DFT results

compound  space group  system  functional  remark  result  measured
YMg2 Laves phase  -  -  GGA-PBEsol  -  formation energy per atom -0.08 eV atom⁻¹  formation enthalpy -42.61 kJ/mol (calorimetry)
Ni3IrGeSi3  Pm, no. 6  Sb dopant on a Si site (next to 2 Ge, 1 Ir and 5 Ni), Sb doping level: 16.7%  r²SCAN+rVV10  -  density of states N(E) averaged over approximately EF ± 0.4 eV 0.298 states/eV per atom  -
MoW2Si6  Fmmm, no. 69  neutral Si-site vacancy (next to 3 Mo, 5 Si and 2 W), 27 atoms per supercell  optB88-vdW  -  density of states N(E) averaged over approximately EF ± 0.4 eV 0.342 states/eV per atom  -
VNbO4  Pmn21  -  GGA-PBE  -  net magnetic moment μ 0.33 Bohr magnetons per atom  -
TiRu2Al  P4/mmm  (110) surface, 4.3 Å film  GGA-PBE  doubtful: it includes the strain energy of another functional's geometry  surface formation energy 2.38 J m-2  -
FeCo  P4/mmm, no. 123  neutral Fe-site vacancy, 32-atom supercell at -3.6% equibiaxial strain parallel to (001), Co-rich growth conditions  PET-OMat-S (machine-learned potential)  -  formation energy 1.58 eV  -
SnGeSSe3  -  two-dimensional crystal  GGA-PBE  doubtful: it includes the strain energy of another functional's geometry  mixing energy relative to isostructural Sn2SSe3 and Ge2SSe3 sheets 13.10 meV per atom  -
fcc Ir  Fm-3m  (001) surface, 9.6 Å film  WC  doubtful: it includes the strain energy of another functional's geometry  surface formation energy 3.25 J m-2  -